PbLa3VO8 (Cmcm): calculated and measured properties

### Volume
| source | value | notes |
|---|---|---|
| PBE+U | 16.45 Å³/atom | calculated |
| r²SCAN | 16.07 Å³/atom | calculated |
| experiment | 15.94 Å³/atom | 100 K, diffraction |